Simulation summary

compound  space group  case  theory  remark  result  experiment
ilmenite-type SnMnO3  -  -  PBEsol+U  -  largest spin moment on one atom 4.591 μB  -
trigonal MnFe2  P-3m1  -  PET-OMat-S (machine-learned potential)  -  lowest optical phonon at the zone centre (negative if imaginary) 104.7 cm⁻¹  -
hafnium disulfide  -  2D sheet, in-plane strain: +1.5%, biaxial  hybrid DFT (HSE06)  -  computed smallest direct gap 3.021 eV  -
IrCoSi2  Pmn21  on the lattice of IrPtSi2  DFT (r2SCAN)  -  density of states within about 0.2 eV of the Fermi level 0.756 states/eV per atom  -
orthorhombic CoCuC2  Amm2  -  DFT (PBE)  -  lattice constant a 2.503 Å; lattice constant b 3.902 Å; lattice constant c 7.130 Å; density 6.988 g/cm³; mean distance to the nearest neighbour 1.715 Å  -
rhombohedral Mg3ScGaO6  R3m  -  DFT (PBE)  -  electron effective mass 0.48 electron masses  -
Sr2TiRuO6  P4/mmm  +2.4% biaxial strain in the (100) plane, other dimensions held  DFT (r2SCAN)  -  density of states within about 0.2 eV of the Fermi level 0.137 states/eV per atom; spin polarisation near the Fermi level -86.28 %; largest spin moment on one atom 1.432 μB; energy relative to the unstrained cell 18.01 meV/atom; mean in-plane stress, positive in tension 9.718 GPa  -
Al  Fm-3m  started as fcc  DFT (LDA)  -  volume 15.6 Å³ per atom  volume 16.41 Å³/atom (diffraction)
tetragonal NiCuAl2  P4/mmm  -  DFT (PBE)  without LO-TO splitting  highest zone-center phonon 343 cm⁻¹  -
monoclinic Al3GaO6  Cm  -  HSE06@PBE  -  computed smallest direct gap 5.976 eV  Al3GaO6 (alloy, R-3c): band gap 7.88 eV (film, XPS energy-loss onset)
wolframite-type MgWO4  P2/c  -2% biaxial strain in the (010) plane  DFT (r2SCAN)  -  longest distance from O to its first shell of neighbours 2.134 Å; strain normal to the (010) plane 1.797 %  -
rhombohedral Co3PdSi4  R3  -  SevenNet-l3i5 (machine-learned potential)  -  volume 11.7 Å³ per atom  -